Calculated properties

formula, space group, system, functional, remark, result, lab value
In2Ga4P3As3, "P-4m2, tetragonal", -, r²SCAN, -, lattice constant a 4.034 angstrom; cell parameter along the c axis 17.18 angstrom, -
Mg9LaGa3, P-1, "Ag substituting for Mg (12-fold site), 1 in 18", r²SCAN, -, lattice constant a 5.689 angstrom; b lattice parameter 7.502 angstrom; cell parameter along the c axis 7.539 angstrom; mean distance between the dopant and its 12 nearest neighbours 3.057 angstrom; relative change in volume per atom -1.601 %, -
Ir5Co9, P3m1, "Ni substituting for Ir (site 5 of 5), 6.67% Ni", GGA-PBEsol, -, lattice constant a 2.602 angstrom; cell parameter along the c axis 28.41 angstrom; mean distance between the dopant and its 12 nearest neighbours 2.567 angstrom; relative change in volume per atom -0.843 %, -
NbFe4Pd, "F-43m, cubic", -, r²SCAN, -, lattice constant a 6.820 angstrom, -
K2BaMnV2O8, P-3m1, -, r²SCAN, -, lattice constant a 5.691 angstrom; cell parameter along the c axis 7.353 angstrom, "a = 5.734, c = 7.386 Å (293 K, diffraction)"
SrCaInN, Cmcm, -, r²SCAN, -, lattice constant a 3.649 angstrom; b lattice parameter 21.55 angstrom; cell parameter along the c axis 4.966 angstrom; ρ 4.364 g/cm³; average nearest-neighbor distance ⟨d_NN⟩ 2.567 angstrom; minimum interatomic distance 2.415 angstrom, -
molybdenite (MoS2), "P63/mmc, hexagonal", "Ge-on-Mo substitution, site fraction 1/8", r²SCAN+rVV10, -, lattice constant a 3.222 angstrom; cell parameter along the c axis 12.27 angstrom; mean distance between the dopant and its 6 nearest neighbours 2.424 angstrom; relative change in volume per atom 1.743 %, -
V2W3C2N3, "P3m1, trigonal", "Sb-on-W substitution (site 3 of 3), site fraction 1/12", r²SCAN, -, lattice constant a 2.860 angstrom; cell parameter along the c axis 13.86 angstrom; mean distance between the dopant and its 6 nearest neighbours 2.292 angstrom; relative change in volume per atom 1.405 %, -
In3Ga2Al3As8, Cm, "Ge substituting for Al (site 1 of 3), 1 in 9", r²SCAN, -, lattice constant a 13.75 angstrom; b lattice parameter 4.141 angstrom; cell parameter along the c axis 14.28 angstrom; mean distance between the dopant and its 4 nearest neighbours 2.505 angstrom; relative change in volume per atom 0.756 %, -
BaVNiAs2, "I-4m2, tetragonal", "Cu-on-Ni substitution, site fraction 1/5", r²SCAN, -, lattice constant a 4.024 angstrom; cell parameter along the c axis 13.21 angstrom; mean distance between the dopant and its 4 nearest neighbours 2.478 angstrom; relative change in volume per atom 0.775 %, -
CaLa2SnN, "P2/m, monoclinic", -, r²SCAN, -, lattice constant a 4.951 angstrom; b lattice parameter 5.091 angstrom; cell parameter along the c axis 5.095 angstrom, -
ZrIrP, "P31m, trigonal", "Ru-on-Ir substitution, site fraction 1/9", r²SCAN, -, lattice constant a 6.401 angstrom; cell parameter along the c axis 3.917 angstrom; mean distance between the dopant and its 12 nearest neighbours 2.779 angstrom; relative change in volume per atom -0.133 %, -
Pd9NiIn2, "P4/mmm, tetragonal", "Fe-on-Pd substitution (site 3 of 4), site fraction 1/18", GGA-PBEsol, -, lattice constant a 3.963 angstrom; cell parameter along the c axis 11.37 angstrom; mean distance between the dopant and its 12 nearest neighbours 2.753 angstrom; relative change in volume per atom -0.457 %, -
WO3, "P-421m, tetragonal", -, r²SCAN, -, lattice constant a 7.564 angstrom; cell parameter along the c axis 3.900 angstrom, -
In5Ga2N7, I-4m2, -, r²SCAN, -, lattice constant a 3.422 angstrom; cell parameter along the c axis 34.19 angstrom, -
Ag2Al2STe3, "C2, monoclinic", -, r²SCAN, -, lattice constant a 12.99 angstrom; b lattice parameter 6.286 angstrom; cell parameter along the c axis 6.159 angstrom, -
In3Ga2As2Sb3, "R3m, rhombohedral", "Ge-on-As substitution (next to 4 In), site fraction 1/8", r²SCAN, -, lattice constant a 4.379 angstrom; cell parameter along the c axis 54.03 angstrom; mean distance between the dopant and its 4 nearest neighbours 2.603 angstrom; relative change in volume per atom -0.232 %, -
VWCr2, "P4/mmm, tetragonal", "Mo-on-W substitution, site fraction 1/8", r²SCAN, -, lattice constant a 4.181 angstrom; cell parameter along the c axis 2.964 angstrom; mean distance between the dopant and its 8 nearest neighbours 2.558 angstrom; relative change in volume per atom -0.078 %, -
GaAl3B4N8, "Cm, monoclinic", "O-on-N substitution (site 3 of 8), site fraction 1/16", r²SCAN, "doubtful: the cells may differ in a second way, such as a distortion that only some of them made, so their differences needn't come from the stated change", lattice constant a 19.13 angstrom; b lattice parameter 2.797 angstrom; cell parameter along the c axis 5.231 angstrom; mean distance between the dopant and its 2 nearest neighbours 1.614 angstrom; relative change in volume per atom 1.785 %, -
Ca3MnNiO6, "R-3c, rhombohedral", -, r²SCAN, not the ground state, lattice constant a 9.104 angstrom; cell parameter along the c axis 10.49 angstrom, "a = 9.096, c = 10.567 Å (K4CdCl6 type)"
Au3Cu, Pmmn, -, r²SCAN, -, lattice constant a 4.682 angstrom; b lattice parameter 5.603 angstrom; cell parameter along the c axis 4.929 angstrom, -
Ga11SnP4As4Sb4, "Cm, monoclinic", -, r²SCAN, -, lattice constant a 11.47 angstrom; b lattice parameter 8.317 angstrom; cell parameter along the c axis 13.56 angstrom, -
Ti3PtC2, "P63/mmc, hexagonal", -, r²SCAN, -, lattice constant a 3.043 angstrom; cell parameter along the c axis 18.16 angstrom, -
Nb4GaC3, P63/mmc, "Hf substituting for Nb (3-fold site), 12.5% Hf", r²SCAN, -, lattice constant a 3.162 angstrom; cell parameter along the c axis 24.09 angstrom; mean distance between the dopant and its 3 nearest neighbours 2.220 angstrom; relative change in volume per atom 1.207 %, -